C14H16Cl2N2O6 (P-1): calculated and measured properties

### Volume
| source | value | notes |
|---|---|---|
| r2SCAN+D3(BJ)-ATM | 9.524 Å³/atom | calculated |
| r2SCAN+rVV10 | 9.23 Å³/atom | calculated |
| rVV10 | 9.494 Å³/atom | calculated |
| PET-MAD-S 1.6+D3(BJ) (machine-learned potential) | 9.524 Å³/atom | calculated |
| r2SCAN+D4 | 9.501 Å³/atom | calculated |
| r2SCAN+D3(BJ) | 9.411 Å³/atom | calculated |
| measured | 9.91 Å³/atom | 180 K, diffraction |